Computed values

Compound, Space group, System, Theory, Calculated E_gap [eV], observed
NiSbSn, R-3m, "-1.5% biaxial strain in the (0001) plane, other dimensions held", rMS-RPBEl, 0.00, -
orthorhombic PtNiNb2, No. 25, at 2 GPa, hybrid DFT (HSE06), 0.00, -
Mg2SiO4, I4/mmm, -, hybrid DFT (HSE06), 5.36, Mg2SiO4 (Pnma): optical gap 8.4 eV (optical absorption and reflectivity)
rhombohedral Hf4SiC5, No. 160, -, hybrid DFT (HSE06), 0.00, -
orthorhombic tellurium dioxide, No. 46, -, M11-L, 3.39, "TeO2 (α, P41212): optical gap 3.75 eV"
orthorhombic carbon diselenide, No. 60, -, HSE06+D3, 3.15, -
orthorhombic Cd3Cu2Mn3, No. 71, -, DFT (r2SCAN), 0.00, -
rhombohedral CuLuO2, No. 166, -, vdW-DF-C09, 2.40, -
rhombohedral Al7Au2Y3, No. 166, -, vdW-DF2, 0.00, -
rhombohedral SnMo3Nb3Ge, No. 146, -, hybrid DFT (HSE06), 0.00, -
rhombohedral NiRbF6, No. 166, -, optPBE-vdW, 0.00, -
rhombohedral BiCsS2, No. 160, lattice fixed to that of CsBiSe2, B3PW91, 2.03, unstrained BiCsS2 (γ): band gap 1.1 eV
monoclinic AlWO4, No. 12, "(100) biaxial strain, ε∥ = +3%, ε⊥ = 0", DFT-LDA, 0.92, -
monoclinic GaIn5As2Sb4, No. 8, "(010) biaxial strain, ε∥ = +1%, ε⊥ = 0", hybrid DFT (HSE06), 0.00, -
NiSn4, P3121, -, optB86b-vdW, 0.00, -
Pt5GeP, P4/mmm, on the lattice of Pt5SnP, GAM, 0.00, -
hexagonal Ga2Mo2C, No. 194, -1.6% uniaxial strain parallel to [0001], DFT (PBEsol), 0.00, "unstrained Ga2Mo2C (P63/mmc): band gap 0 eV (metallic, no gap)"
Zr4TiMg5, P4/mmm, -, hybrid DFT (HSE06), 0.00, -
Mg5PdIn2, I4/mmm, +0.5% biaxial strain in the (001) plane, SCAN, 0.00, -
monoclinic C4Br2F6Te, No. 15, at 6 GPa, HSE06+D3, 3.21, -
orthorhombic Pd2Co, No. 63, moments aligned ↑↑↓↓, DFT (PBEsol), 0.00, -
orthorhombic PbIn3Ru2, No. 51, -, hybrid DFT (HSE06), 0.00, -
triclinic C12H10CuN12, No. 2, "(001) biaxial strain, ε∥ = +1.5%, ε⊥ = 0", PBE0-1/3, 5.71, -
kesterite CZTS, -, at 16 GPa, WC, 0.88, -